Task: estimate the LDA result for orthorhombic Tl2BiAsCl8 [Immm] (remark: doubtful: it includes the strain energy of another functional's geometry).
Answer: formation energy -0.96 eV per atom

Task: estimate the revPBE result for cubic Mn3Ge [Pm-3m].
Answer: density of states within about 0.4 eV of the Fermi level 1.047 states/eV per atom, spin polarisation near the Fermi level 45.97 % and largest spin moment on one atom 1.716 μB
In experiments on Mn3Ge (D0_19, P63/mmc), the ordered moment is 2.4 μB (for Mn, 77 K, composition Mn3.4Ge).

Task: estimate the r2SCAN+D3(BJ) result for an atomically thin sheet of rhombohedral zirconium chloronitride [R-3m] (2 monolayers).
Answer: electron affinity 4.72 eV

Task: estimate the HSE result for the (110) face of tetragonal VNbO4 [I4_1md] (7.0 Å thick layer).
Answer: net magnetic moment 0.33 μB per atom

Task: estimate the GGA-PBEsol result for the (100) face of orthorhombic CSi2 [Imma] (7.7 Å thick layer).
Answer: density of states within about 0.2 eV of the Fermi level 0.295 states/eV per atom

Task: estimate the r²SCAN result for the (110) face of orthorhombic FePtNi2 [Pmmm] (8.4 Å thick layer) (remark: doubtful: it includes the strain energy of another functional's geometry).
Answer: surface energy 1.87 J/m²

Task: estimate the PW91 result for the (001) face of orthorhombic Nb3N5 [Cmcm] (5.2 Å thick layer).
Answer: electron affinity 4.82 eV

Q: What does GGA-PBE give for the (110) surface of half-Heusler TiPtGe [F-43m] (8.5 Å film)?
A: The work function is 4.21 eV.

Q: What does LDA give for the (11-20) face of trigonal ScAlN2 [P3m1] (10.0 Å thick layer)?
A: The ionization potential is 4.54 eV.

Task: estimate the rigid-ion Morse (force field) result for monoclinic SnGeSi4O12 [C2].
Answer: transverse speed of sound in a polycrystal 2.711 km/s and elastic Debye temperature 366.9 K

Task: estimate the r2SCAN+D3(BJ) result for a Lu dopant on a Zr site (Lu_Zr) in tetragonal zirconium oxide sulfide (sublattice concentration 1/8).
Answer: substitution energy 0.72 eV

Task: estimate the GGA-PBEsol result for a (001)-oriented slab of elemental iron (thickness of about 8 Å, with substitution of the outermost Fe by Co) (remark: doubtful: the cells may be in different spin or electronic states, so their differences needn't come from the stated change).
Answer: work function 4.78 eV

Task: estimate the PET-OMat-S+D3(BJ) (machine-learned potential) result for a neutral H vacancy (site 2 of 2) in KZnLaH6 [P3m1] (54-atom cell, from the pure elements).
Answer: formation energy 0.92 eV

Task: estimate the HSE06@PBE result for an atomically thin sheet of r-boron nitride [R3m] (4 monolayers).
Answer: calculated band gap 5.36 eV
Experiment gives BN (R3m) an optical gap of 6.15 eV (film, 1 layer, 4 K, deep-UV reflectance contrast).

Task: estimate the GGA-PBE result for Ge9Si [R3m].
Answer: shear modulus (Hill average) 46.24 GPa, Young's modulus (Hill average) 111.3 GPa, elastic constant C11 129.6 GPa, elastic constant C12 33.09 GPa and elastic constant C13 24.78 GPa

Task: estimate the r²SCAN result for a neutral Cd vacancy (V_Cd) (next to 3 Se and 1 Te) in rhombohedral Cd2SeTe [R3m] (simulation box of 28 atoms).
Answer: mean outward shift of the defect site's first shell of neighbours -0.113 Å and largest shift of a host atom 0.302 Å

Q: What does PBE+D3(BJ) give for rhombohedral CaNiPI [R3m]?
A: The net magnetic moment is 0.14 μB per atom.

Q: What does r²SCAN give for a neutral native Al interstitial (Al_i) in tetragonal MgAl2S2Se2 [I4_1md] (28 atoms per supercell, pure elements as reference) (remark: doubtful: it includes the strain energy of another functional's geometry)?
A: The formation energy is 3.69 eV.

Q: What does r2SCANh give for trigonal InGaN2 [P3m1]?
A: The calculated band gap is 1.48 eV.
In experiments on In0.5Ga0.5N (alloy, wurtzite, P63mc), the band gap is 1.75 eV (film, 295 K, optical absorption).

Task: estimate the GGA-PBEsol result for rhombohedral Sc2AlInO6 [R3].
Answer: longitudinal speed of sound in a polycrystal 7.793 km/s, transverse speed of sound in a polycrystal 4.073 km/s and elastic Debye temperature 608.8 K

Task: estimate the LDA result for the (010) face of monoclinic ScCu2AlO4 [C2/m] (6.1 Å thick layer).
Answer: ionization potential 4.90 eV

Task: estimate the LDA result for an O dopant on a N site (O_N) (site 2 of 2) in trigonal HfWN [P31m] (sublattice concentration 1/9).
Answer: substitution energy -0.29 eV

Q: What does GGA-PBEsol give for alpha-elemental tin [Fd-3m]?
A: The volume is 34.7 Å³ per atom.
When it is measured, the volume is 34.19 Å³/atom (diffraction).

Task: estimate the optB88-vdW result for a neutral In-on-Ga antisite (site 2 of 2) in In2GaP3 [P3m1] (36-atom cell, from the pure elements) (remark: doubtful: it includes the strain energy of another functional's geometry).
Answer: formation energy 0.37 eV

Q: What does LDA give for the (100) surface of Ga3As2Bi [I-4m2] (6.3 Å film)?
A: The work function is 4.70 eV.

Q: What does rVV10 give for a neutral Li interstitial in GeBi2Te4 [R3m] (28-atom cell)?
A: The largest shift of a host atom is 0.194 Å.

Q: What does PW91 give for the (110) face of tetragonal niobium monophosphide [I4_1md] (4.7 Å thick layer)?
A: The work function is 4.70 eV.

Q: What does r²SCAN give for a W dopant on a Zr site (W_Zr) (site 2 of 2) in monoclinic HfZr2TiN4 [P2/m] (sublattice concentration 1/8)?
A: The substitution energy is 3.73 eV.

Q: What does PBE0@PBE give for a sheet of 3R-MoSe2 [R3m] (1 layer)?
A: The calculated band gap is 2.80 eV.
When MoSe2 (R3m) is measured, the optical gap is 1.54 eV (nanostructure, 1 layer, photoluminescence).

Q: What does rev-vdW-DF2 give for a neutral Sn-on-Pt antisite in SnPt2Se6 [P-3m1] (36-atom cell) (remark: doubtful: the average over energy may be far from the value at the Fermi level itself, and can even change the other way)?
A: The density of states within about 0.4 eV of the Fermi level is 0.217 states/eV per atom.

Q: What does PBEsol+D3 give for an atomically thin sheet of rhombohedral TlGaSeTe [R3m] (1-layer) (remark: doubtful)?
A: The electron affinity is 3.75 eV.

Task: estimate the GGA-PBEsol result for tetragonal germanium oxide.
Answer: lattice constant a 4.428 Å, lattice constant c 2.884 Å, density 6.145 g/cm³, mean distance to the nearest neighbour 1.884 Å and shortest distance between two atoms 1.884 Å
In experiments on it, a = 4.395, c = 2.86 Å (X-ray diffraction) and the density is 6.2777 g/cm³ (rutile, 298 K, X-ray density).